{"compound": "ScGe2SbSe5", "space_group": "P3m1", "system": "-2.25% biaxial strain in the (0001) plane", "method": "LDA", "remark": "doubtful: the gap is so narrow that the bands may be inverted", "average electron effective mass [m_e]": 0.58}
{"compound": "monoclinic Ge2 In1 Na5", "space_group": "P2₁/m", "method": "MACE-MPA-0 (machine-learned potential)", "lowest optical phonon frequency at Γ (imaginary shown as negative) [cm-1]": 38.67}
{"compound": "hexagonal Cu3 Hf1", "space_group": "P6₃/mmc", "method": "PBEsol", "cell volume per atom [Å3/atom]": 14}
{"compound": "cubic lead hafnate", "space_group": "Pm-3m", "method": "PBEsol", "average electron effective mass [m_e]": 0.26}
{"compound": "rhombohedral Co1 Fe1 Si4", "space_group": "R-3m", "system": "+1.2% (0001) biaxial strain", "method": "PBE", "remark": "doubtful", "elastic strain energy [meV atom⁻¹]": 2.888}
{"compound": "hexagonal C2 Ti1 V1", "space_group": "P-6m2", "method": "PBE", "cell volume per atom [Å3/atom]": 11}
{"compound": "TiVI6", "space_group": "P-31m", "system": "+1% uniaxial strain along [0001], other dimensions held", "method": "r²SCAN+rVV10", "largest atomic spin magnetic moment [μ_B]": 2.353}
{"compound": "tetragonal Br1 O2 Sb1", "space_group": "P4/mmm", "method": "PBE", "enthalpy of formation [eV per atom]": -0.7}
{"compound": "monoclinic ordered Mg₀.₅Cd₀.₅SnO₂", "space_group": "Pm", "system": "pressure: 4 GPa", "method": "PBE+D3(BJ)", "longest center-to-vertex distance in the Cd coordination polyhedron [Å]": 2.354, "volume change [%]": -6.795}
{"compound": "cubic As1 Te1", "space_group": "Fm-3m", "system": "-0.5% (111) biaxial strain", "method": "PBE", "remark": "doubtful", "density of states N(E) averaged over approximately E_F ± 0.2 eV [states/eV per atom]": 0.572, "Fermi velocity averaged over the Fermi surface [10⁵ m/s]": 14.29}
{"compound": "rock-salt HfC", "space_group": "Fm-3m", "method": "LDA", "lattice parameter along the a axis [Å]": 4.578, "crystallographic density D_x [g/cm^3]": 13.19, "mean distance to the closest neighbouring atom [Å]": 2.289, "observed": "a = 4.643 Å (NaCl type), density = 12.6 g/cm³ (298 K)"}
{"compound": "NbW2", "space_group": "I4/mmm", "method": "PBEsol", "lattice parameter along the a axis [Å]": 3.184, "unit-cell edge length c [Å]": 9.589, "crystallographic density D_x [g/cm^3]": 15.73, "mean distance to the closest neighbouring atom [Å]": 2.744}
{"compound": "Ga4Se3S", "system": "sheet, -1% biaxial strain in its plane", "method": "SCAN", "ionization potential (IP) [eV]": 6.3}
{"compound": "tetragonal O6 Sn1 Sr2 Zr1", "space_group": "I4/m", "system": "-2% (110) biaxial strain", "method": "HSE06", "calculated band-gap energy [eV]": 6.2}
{"compound": "double perovskite Ba2ScNbO6", "space_group": "Fm-3m", "method": "PBE", "calculated band-gap energy [eV]": 2.7}
{"compound": "Ti4C3N", "space_group": "Pm-3m", "system": "+0.8% biaxial strain in the (001) plane", "method": "PBEsol", "density of states N(E) averaged over approximately E_F ± 0.2 eV [states/eV per atom]": 0.225, "elastic strain energy [meV atom⁻¹]": 2.368, "mean in-plane stress (negative in compression) [GPa]": 4.921}
{"compound": "trigonal Al1 O3 Y1", "space_group": "P3m1", "method": "MS2", "orientationally averaged effective hole mass (harmonic average) [m_e]": 1.314}
{"compound": "triclinic O14 P4 Sr1 V2", "space_group": "P-1", "method": "PBEsol", "longest center-to-vertex distance in the V coordination polyhedron [Å]": 2.086}
{"compound": "trigonal Bi1 Ge1 Sb3 Te7", "space_group": "P3m1", "system": "-2.4% (0001) biaxial strain", "method": "rev-vdW-DF2", "ε_⊥ (normal to the (0001) plane) [%]": 2.622}
{"compound": "trigonal selenium", "space_group": "P3₂21", "method": "r2SCAN", "remark": "doubtful: it includes the strain energy of another functional's geometry", "ΔE relative to C2/m [meV atom⁻¹]": -222.2}
{"compound": "cubic Ga4 N3 P1", "space_group": "P-43m", "system": "with the lattice vectors of Al₄N₃P", "method": "PET-OMAD-S (machine-learned potential)", "modulus of rigidity (Hill average) [GPa]": 77.51, "polycrystalline Young's modulus (Hill) [GPa]": 203.3, "elastic stiffness coefficient c11 [GPa]": 247.8, "elastic stiffness coefficient c12 [GPa]": 146.1, "elastic stiffness coefficient c44 [GPa]": 102.8, "VRH Poisson's ratio": 0.312}
{"compound": "tetragonal Nb1 O6 Sr2 Zr1", "space_group": "I4/m", "method": "PBE", "cell volume per atom [Å3/atom]": 14}
{"compound": "cubic BTO", "system": "relaxed from Pm-3m", "method": "PBEsol", "enthalpy of formation [eV per atom]": -3.2, "observed": "BaTiO3 (P4mm): formation enthalpy = -1660 kJ/mol (298 K, Barin's thermochemical tables)"}
{"compound": "hexagonal elemental mercury", "space_group": "P6/mmm", "method": "PET-MAD-S 1.6 (machine-learned potential)", "cell volume per atom [Å3/atom]": 27, "observed": "Hg (P21/c): volume = 45.13 Å³/atom (diffraction)"}